Simulation summary

## Ge<sub>2</sub>CdZnO<sub>4</sub> in No. 8
PBE results
conduction-band effective mass: 0.97 m_e

## Eu<sub>5</sub>Ga<sub>2</sub>B<sub>8</sub> in No. 127
PBE+U results
magnetic moment: 2.43 μB/atom

## HfO2 in P42/nmc, at 8 GPa
LDA results
conduction-band effective mass: 0.81 m_e

## Mg<sub>3</sub>CdGe<sub>2</sub>Si<sub>2</sub>N<sub>8</sub> in No. 1
PBE results
volume: 12.0 Å^3/atom

## Cs<sub>4</sub>HgCdTe<sub>2</sub> in No. 166, +2% (0001) biaxial strain
PBE results
lattice parameter along the a axis: 6.588 Å
cell parameter along the c axis: 31.37 Å
ρ<sub>calc</sub>: 4.647 g/cc
mean nearest-neighbour distance: 3.914 Å
minimum first-shell distance around Hg: 3.910 Å
longest Hg bond length in the first coordination shell: 4.018 Å

## Ti<sub>3</sub>VO<sub>6</sub> in No. 146, +2.25% [11-20] uniaxial strain
MACE-MPA-0 (machine-learned potential) results
E(ε) − E(0): 2.414 meV per atom
uniaxial stress σ (positive in tension): 3.303 GPa

## HfSSe in No. 156, +0.5% (0001) biaxial strain
MACE-MPA-0+D3(BJ) (machine-learned potential) results
remark: without LO-TO splitting
highest optical phonon frequency at Γ: 304 cm-1

## NiPS3 in C2/m, +3.6% shear strain between [010] and [001]
rev-vdW-DF2 results
computed VBM–CBM gap: 0.37 eV
measured: unstrained NiPS3 (monoclinic, C2/m): band gap 1.6 eV (approximate)

## IrCoNiAl in No. 216
PBE results
remark: without LO-TO splitting
highest optical phonon frequency at Γ: 324 cm-1

## zinc-blende boron phosphide in No. 216
HSE06@PBE results
computed smallest direct gap: 4.356 eV
measured: BP (F-43m): smallest direct gap 4.25 eV (film, photo- and electroreflectance)

## Sn<sub>2</sub>GeSiO<sub>8</sub> in No. 65, -3% [010] uniaxial strain
PBEsol results
longest Si bond length in the first coordination shell: 1.838 Å
mean transverse strain ε<sub>trans</sub>: 0.300 %

## wurtzite aluminum arsenide in No. 186
PBEsol results
volume: 23.0 Å^3/atom
measured: AlAs (F-43m): volume 22.67 Å³/atom (diffraction)

## Hf<sub>3</sub>Zr<sub>2</sub>N<sub>5</sub> in No. 71
PBE results
N(E) within ~0.2 eV of E<sub>F</sub>: 0.304 states/eV per atom

## CuSn3O4 in P4mm
rev-vdW-DF2 results
volume: 16.7 Å^3/atom

## pseudobrookite-type magnesium dititanate, -2% (100) biaxial strain
r2SCAN results
volume: 11.1 Å^3/atom
measured: unstrained MgTi2O5 (Cmcm): volume 11.37 Å³/atom (diffraction)

## CoNiO<sub>2</sub> in No. 166, +0.75% [0001] uniaxial strain
LDA results
magnetic moment: 0.25 μB/atom